First-principles data

Measurements on SmNbO4 (C2/c) find a band gap of 4.95 eV (monoclinic fergusonite, powder, UV-vis diffuse reflectance). At the HSE06 hybrid DFT level, SmNbO4 in C2/c (remark: 4f levels left out) shows a calculated minimum direct band gap of 5.35 eV.
At the HSE06 hybrid DFT level, KTiO$_2$(OH)·H$_2$O in P1 shows a calculated minimum direct band gap of 5.63 eV, a density ρ of 2.26 g cm⁻³ and an energy relative to competing phases of 27 meV/atom.
At the HSE06 hybrid DFT level, lead sesquioxide in P2$_1$/c shows a calculated minimum direct band gap of 1.87 eV.
According to HSE06 hybrid DFT, Be$_2$GaSi$_2$N$_5$ in Cc has a calculated minimum direct band gap of 6.32 eV.
According to HSE06 hybrid DFT, SrGdSiN$_3$ in Cmce has a calculated minimum direct band gap of 3.34 eV and a calculated E$_{gap}$ with SO coupling of 3.06 eV.
At the HSE06 hybrid DFT level, cubic CdO2 in Pa-3 shows a calculated minimum direct band gap of 3.08 eV, a density ρ of 6.38 g cm⁻³ and an energy relative to competing phases of 177 meV/atom.
According to r²SCAN+U, GeVO$_4$ in I4$_1$md has a calculated minimum direct band gap of 1.54 eV and a calculated E$_{gap}$ with SO coupling of 1.49 eV.
According to HSEsol, Be$_5$O$_4$Te in P$\bar{4}$2$_1$m has a calculated minimum direct band gap of 3.32 eV, a density ρ of 3.90 g cm⁻³ and an energy relative to competing phases of 183 meV/atom.
At the HSE06 hybrid DFT level, the barium neodymium scandium oxide BaNd$_2$Sc$_2$O$_7$ in P4$_2$/mnm (remark: 4f levels left out) shows a calculated minimum direct band gap of 5.28 eV and a calculated E$_{gap}$ with SO coupling of 5.15 eV.
In experiments on SiN (phase not stated), the density is 3.17 g/cm³ (silicocyanogen, (Si2N2)x). At the HSE06 hybrid DFT level, silicon mononitride in Cmc2$_1$ shows a calculated minimum direct band gap of 3.29 eV and a density ρ of 2.78 g cm⁻³.
At the HSE06+D3 level, W$_3$B$_2$S$_9$ in P$\bar{6}$2m shows a calculated minimum direct band gap of 1.27 eV, a calculated E$_{gap}$ with SO coupling of 1.04 eV, a density ρ of 6.04 g cm⁻³ and an energy relative to competing phases of 43 meV/atom.
According to HSE06 hybrid DFT, the cadmium iron oxide Cd$_5$Fe$_6$O$_{14}$ in Cmc2$_1$ has a calculated minimum direct band gap of 2.91 eV.
According to r²SCAN+U+rVV10, Cu$_2$B$_2$O$_5$ in P$\bar{1}$ has a calculated minimum direct band gap of 2.13 eV.
At the r2SCAN meta-GGA level, Os4ZnAl6Ge in P2 shows a calculated minimum direct band gap of 0.96 eV.
According to HSE06 hybrid DFT, the strontium zinc germanide Sr$_4$Zn$_4$Ge$_{19}$ in I$\bar{4}$3m has a calculated minimum direct band gap of 0.40 eV and a calculated E$_{gap}$ with SO coupling of 0.34 eV.
At the HSE06 hybrid DFT level, KGaOS in Cmcm shows a calculated minimum direct band gap of 3.86 eV.
At the HSE06 hybrid DFT level, calcium hexafluorosilicate in P4$_2$/mcm shows a calculated minimum direct band gap of 9.99 eV.
At the HSE06 hybrid DFT level, Li$_6$ZnGe$_3$Te$_2$S$_8$ in C2 shows a calculated minimum direct band gap of 3.01 eV and a calculated E$_{gap}$ with SO coupling of 2.94 eV.
According to HSE06 hybrid DFT, Sr$_4$As$_2$Se in I$\bar{4}$2d has a calculated minimum direct band gap of 2.13 eV and a calculated E$_{gap}$ with SO coupling of 2.04 eV.
At the HSE06 hybrid DFT level, SrCaSi in Pnma shows a calculated minimum direct band gap of 0.84 eV and a calculated E$_{gap}$ with SO coupling of 0.83 eV.
According to HSE06 hybrid DFT, the calcium silver magnesium fluoride CaAg$_2$MgF$_6$ in P2$_1$/c has a calculated minimum direct band gap of 4.41 eV.
According to HSE06 hybrid DFT, OsPt$_3$Sb$_3$As$_3$Te$_2$ in P2$_1$ has a calculated minimum direct band gap of 0.59 eV and a calculated E$_{gap}$ with SO coupling of 0.47 eV.
At the HSE06 hybrid DFT level, the lanthanum gadolinium uranium oxide LaGdUO$_6$ in P$\bar{3}$m1 shows a calculated minimum direct band gap of 3.22 eV.
At the HSE06 hybrid DFT level, SrSiP$_2$ in I$\bar{4}$2d shows a calculated minimum direct band gap of 1.93 eV and a calculated E$_{gap}$ with SO coupling of 1.93 eV.